NaTh2O2Te2Cl (I4/mmm)
functional: DFT-HSE06
calculated least direct gap: 1.54 eV
calculated band gap with spin-orbit coupling: 1.19 eV

BaSiN2 (R3)
functional: DFT-HSE06
calculated least direct gap: 2.10 eV
observed: BaSiN2 (Cmce): band gap 4.1 eV (powder, diffuse reflectance)

MgNiTi3SnO10 (P2/m, No. 10)
functional: DFT-HSE06
calculated least direct gap: 3.45 eV
density: 4.50 g/cm³
energy above competing phases: 41 meV/atom

KMg3Ti2Sb3O15 (P-3, No. 147)
functional: DFT-HSE06
calculated least direct gap: 4.81 eV

TeSe2 (C2)
functional: DFT-HSE06
calculated least direct gap: 1.25 eV
calculated band gap with spin-orbit coupling: 1.09 eV

LuMgAlSe4 (Imma)
functional: r²SCANh
calculated least direct gap: 1.63 eV
calculated band gap with spin-orbit coupling: 1.50 eV
density: 5.32 g/cm³
energy above competing phases: 57 meV/atom

ReN2H (P63mc, No. 186)
functional: DFT-HSE06
calculated least direct gap: 2.75 eV

Ag2CdSiS4 (I-4)
functional: DFT-HSE06
calculated least direct gap: 2.72 eV
calculated band gap with spin-orbit coupling: 2.41 eV
observed: Ag2CdSiS4 (Pmn21): band gap 2.56 eV (powder, diffuse reflectance)

beryllium iodide (BeI2) (Ibam, No. 72)
functional: HSE06+D3
calculated least direct gap: 4.76 eV
density: 4.55 g/cm³
energy above competing phases: 16 meV/atom
observed: density 4.325 g/cm³ (orthorhombic, 298 K)

B3 aluminum antimonide
functional: HSEsol
calculated least direct gap: 2.36 eV
calculated band gap with spin-orbit coupling: 1.45 eV
density: 4.29 g/cm³
energy above competing phases: -262 meV/atom
observed: smallest direct gap 2.2 eV (zincblende, 300 K), band gap 1.6 eV (300 K), density 4.26 g/cm³ (cubic, 298 K)

LiHgZn3InS6 (C2, No. 5)
functional: DFT-HSE06
calculated least direct gap: 2.60 eV
calculated band gap with spin-orbit coupling: 2.58 eV

AgAsS2 (P-1, No. 2), non-spin-polarized
functional: r²SCAN+rVV10
calculated least direct gap: 1.46 eV
observed: AgAsS2 (phase not stated): smallest direct gap 2.14 eV (293 K, photoconductivity spectral maximum)